DFT results

TaNbAsP (010) surface [#44], slab thickness = 3.4 Å | PBEsol | electron affinity: 4.9 eV
L10 NiPt (110) surface [#123], slab thickness = 9.5 Å | LDA (remark: doubtful: it includes the strain energy of another functional's geometry) | surface energy: 2.6 J/m²
In4PN3 [#215] | r²SCAN | bulk modulus: 113 GPa
rubidium potassium fluoride (Rb2KF3) [#15] | r²SCAN | formation energy: -2.9 eV per atom
Al2AsP [Pmc21], (010) surface, 6.8 Å film | PBE+D3(BJ) | ionization energy: 5.2 eV
LiLaVO4 [P4/nmm], (100) surface, 7.6 Å film | PET-OMat-S (machine-learned potential) | surface energy: 0.8 J/m²
intermetallic TaW2Mo (010) surface [#35], slab thickness = 4.5 Å | PBEsol | mean distance to the nearest neighbour: 2.581 Å | distance between the film's outermost nuclei: 2.353 Å | shortest distance between two atoms: 2.520 Å
WMo3S8 [P-6m2], neutral W-on-Mo antisite (site 1 of 2), 48-atom cell, from the pure elements | PBEsol (remark: doubtful: it includes the strain energy of another functional's geometry) | formation energy: 0.1 eV
Al6AsP3Sb2 [#5] | PET-OMat-S (machine-learned potential) | bulk modulus: 66 GPa
aluminum indium phosphide (AlIn5P6) [#157] | PET-OMAD-S (machine-learned potential) | volume: 24 Å³ per atom
příbramite (copper antimony diselenide) [#62] | PBEsol | calculated smallest direct gap: 0.526 eV
intermetallic NiFe [#166], Al(Ni), 1/16 substitution | MACE-MPA-0 (machine-learned potential) | substitution energy: -1.0 eV
perovskite MgGeO3 [Pnma], (001) surface, 9.9 Å film | HSE06@PBE | ionization energy: 8.1 eV
ordered Mg0.5Cd0.5 [#156], at a (0001) biaxial strain of +1.5% | PBEsol | density of states within about 0.4 eV of the Fermi level: 0.373 states/eV per atom
ordered Ge0.4Si0.6C [#160] | HSE06@PBE | calculated widest gap near the Fermi level: 0.993 eV | calculated gap between filled and empty levels: 0.993 eV
iron(II) oxide (FeO) [#131] | PET-OMat-S (machine-learned potential) (remark: not the ground state) | volume: 13 Å³ per atom; vs experiment: FeO (R-3m): volume = 10.04 Å³/atom (12 K, diffraction)
FeSe2 [Pa-3], (001) surface, 5.7 Å film | r²SCAN (remark: doubtful: it includes the strain energy of another functional's geometry) | surface energy: 0.9 J/m²
Ac2O2BrCl [P4mm] | r²SCAN+D3(BJ)-ATM | mean electronic relative permittivity: 3.905 | long-wavelength refractive index (mean over directions): 1.976 | birefringence (extraordinary less ordinary index): -0.038
AuBiAsBr [#160], 2D slab, 3-layer | LDA | calculated band gap: 0.0 eV
TaSiC2 [#156], Al(Si) (site 3 of 3), 16.7% Al doping | PBE | lattice constant a: 3.248 Å | lattice constant c: 16.54 Å | mean distance from the doped site to its 4 nearest neighbours: 1.999 Å | change in volume per atom: 1.257 %
HfMo2 [Fd-3m], neutral Mo vacancy, 24-atom cell, Hf-rich | PBE (remark: doubtful: it includes the strain energy of another functional's geometry) | formation energy: 2.6 eV
LiAgBi2O6 [R3] | PBEsol+D3(BJ) (remark: doubtful: it includes the strain energy of another functional's geometry) | formation energy: -1.0 eV per atom
silica (SiO2), thin film exposing the (001) face, about 9 Å thick, with selenium in place of the outermost oxygen | r²SCAN | electron affinity: 3.9 eV
yttrium scandium aluminum oxide (Y2ScAlO6), thin film exposing the (11-20) face, about 8 Å thick, with sulfur in place of the outermost oxygen | HSEsol | calculated smallest direct gap: 4.452 eV
intermetallic In6Al (100) surface [#12], slab thickness = 11.7 Å | r²SCAN+D3(BJ)-ATM (remark: doubtful: it includes the strain energy of another functional's geometry) | surface energy: 0.5 J/m²
ScInN2, (110) film, about 9 Å thick ({100} on the underlying cubic axes), with Al for the outermost Sc | PBEsol | mean distance to the nearest neighbour: 2.153 Å | height between the outermost atoms: 6.913 Å | distance from a replaced site to the nearest atom of the rest of the film: 1.935 Å
gallium aluminum phosphide (Ga3Al4P7) [#160], Cu(i)[0], 42-atom supercell, referenced to the pure elements | LDA (remark: doubtful: it includes the strain energy of another functional's geometry) | formation energy: 1.8 eV
MgGeO2 [#11] | PBE+D3(BJ) | volume: 14 Å³ per atom
wurtzite Si0.5Ge0.5 | SevenNet-0 (machine-learned potential) | volume: 22 Å³ per atom
Mg4ZnCdO6 [Pm], neutral O vacancy (next to 5 Mg and 1 Zn), 24-atom cell | B3LYP | calculated widest gap near the Fermi level: 2.975 eV | calculated gap between filled and empty levels: 2.975 eV
ordered Hf0.5Ti0.5S2 (010) surface [#65], slab thickness = 16.8 Å | PBEsol | electron affinity: 6.1 eV
In4Se3S, sheet | PBE0@PBE (remark: doubtful) | electron affinity: 3.8 eV